{"compound": "MgZnO2", "space_group": "R-3m", "method": "r²SCAN+rVV10", "calculated smallest direct gap [eV]": 3.666, "lab value": "MgZnO2 (alloy, P63mc): band gap 4.5 eV (film)"}
{"compound": "AlBN2", "space_group": "P-4m2", "system": "-2% biaxial strain in the (100) plane", "method": "GW (G0W0 from PBE)", "calculated smallest direct gap [eV]": 4.253}
{"compound": "WMoS4", "space_group": "R3m", "system": "+3% uniaxial strain along [1-100]", "method": "GFN1-xTB (tight binding)", "calculated smallest direct gap [eV]": 1.049, "lab value": "unstrained WMoS4 (alloy, P63/mmc): smallest direct gap 1.85 eV (photoluminescence)"}
{"compound": "SiGe3O8", "space_group": "Immm, #71", "system": "(001)-plane biaxial strain: -3%", "method": "HSE06@PBE", "calculated smallest direct gap [eV]": 5.045}
{"compound": "CdZnSe2", "space_group": "R3m, #160", "method": "PBE", "calculated smallest direct gap [eV]": 0.595, "lab value": "CdZnSe2 (alloy, F-43m): band gap 2.1 eV (experimental value quoted from Adachi's 2009 compilation)"}
{"compound": "Fe4GeSi3", "space_group": "R3, #146", "system": "(0001)-plane biaxial strain: +1%", "method": "PBE", "remark": "doubtful: the gap is so narrow that the bands may be crossed or inverted", "calculated smallest direct gap [eV]": 0.161}
{"compound": "Se", "space_group": "P3121, #152", "method": "HSE06@PBE", "calculated smallest direct gap [eV]": 1.037, "lab value": "smallest direct gap 1.95 eV (at an unstated temperature)"}
{"compound": "CaGaAlTe4", "space_group": "I222, #23", "method": "LDA", "remark": "doubtful", "calculated smallest direct gap [eV]": 0.699}
{"compound": "CdI2", "system": "two-dimensional structure", "method": "LDA", "calculated smallest direct gap [eV]": 2.647}
{"compound": "ZnN2O6", "space_group": "Pa-3, #205", "system": "under biaxial strain of -4.5% in the (110) plane, other dimensions fixed", "method": "PBEsol", "calculated smallest direct gap [eV]": 3.261}
{"compound": "InYAl2N4", "space_group": "P-42m, #111", "method": "SCAN", "calculated smallest direct gap [eV]": 2.156}
{"compound": "Pb2ZrTiO6", "space_group": "R3m, #160", "system": "under biaxial strain of +1% in the (0001) plane, other dimensions fixed", "method": "HSE03", "calculated smallest direct gap [eV]": 4.029}
{"compound": "In3GaSe3S", "space_group": "P3m1, #156", "method": "HSE06", "calculated smallest direct gap [eV]": 1.164}
{"compound": "Mg2SSe", "space_group": "Pmn21", "method": "HSE06@PBE", "calculated smallest direct gap [eV]": 3.584}
{"compound": "In8Te2Se5S", "system": "two-dimensional structure", "method": "HSE06@PBE", "calculated smallest direct gap [eV]": 2.273}
{"compound": "In2AlSb2As", "space_group": "Imm2, #44", "method": "r2SCAN", "calculated smallest direct gap [eV]": 0.420}
{"compound": "MgCdGa2Al2O8", "space_group": "Imm2, #44", "system": "-2% axial strain in the [100] direction", "method": "HSE06@PBE", "calculated smallest direct gap [eV]": 4.445}
{"compound": "cubic perovskite PbTiO3", "method": "GW (G0W0 from LDA)", "calculated smallest direct gap [eV]": 2.815}
{"compound": "cubic perovskite CsZnF3", "method": "LDA", "calculated smallest direct gap [eV]": 4.502}
{"compound": "YIn2GaO6", "space_group": "R3, #146", "system": "-2% axial strain in the [1-100] direction", "method": "HSE06", "calculated smallest direct gap [eV]": 3.691}
{"compound": "Li4Cl3Br", "space_group": "R-3m, #166", "system": "under an applied pressure of 4 GPa", "method": "HSE06", "calculated smallest direct gap [eV]": 6.728}
{"compound": "OsGe", "space_group": "P213", "system": "+1.6% biaxial strain in the (111) plane, other dimensions held", "method": "GW (G0W0 from PBE)", "remark": "doubtful: the step to a band edge, which was taken from another method's bands, may not hold here", "calculated smallest direct gap [eV]": 0.658}
{"compound": "KScO2", "space_group": "R-3m, #166", "method": "GW (G0W0 from PBE)", "calculated smallest direct gap [eV]": 6.091}
{"compound": "In2GaP2As", "space_group": "P3m1", "method": "HSE03", "calculated smallest direct gap [eV]": 1.008}
{"compound": "Si2GeO6", "space_group": "C2, #5", "method": "HSE06@PBE", "calculated smallest direct gap [eV]": 6.642}
{"compound": "SnGe3S2Se2", "space_group": "Pm, #6", "system": "-2.4% axial strain in the [010] direction", "method": "PBEsol0", "calculated smallest direct gap [eV]": 2.312}
{"compound": "SnO2", "space_group": "P6222", "system": "at 4 GPa", "method": "PBE0@PBE", "calculated smallest direct gap [eV]": 4.665, "lab value": "SnO2 (P42/mnm) at ambient pressure: band gap 3.6 eV (bulk)"}
{"compound": "AlAsO4", "space_group": "I-4, #82", "method": "PBE0@PBE", "calculated smallest direct gap [eV]": 7.163}
{"compound": "ScGe2SbS5", "space_group": "P3m1", "method": "LDA", "calculated smallest direct gap [eV]": 0.799}
{"compound": "Mg2SnSiN4", "space_group": "I-4, #82", "system": "(100)-plane biaxial strain: +1.5%", "method": "PBE", "calculated smallest direct gap [eV]": 2.165}
{"compound": "cubic HfO2", "method": "LDA", "calculated smallest direct gap [eV]": 3.694, "lab value": "HfO2 (monoclinic, P21/c): smallest direct gap 5.61 eV (powder, 300 K, diffuse reflectance)"}
{"compound": "ScGe2SbTe5", "space_group": "P3m1, #156", "system": "+1% axial strain in the [1-100] direction", "method": "rev-vdW-DF2", "calculated smallest direct gap [eV]": 0.389}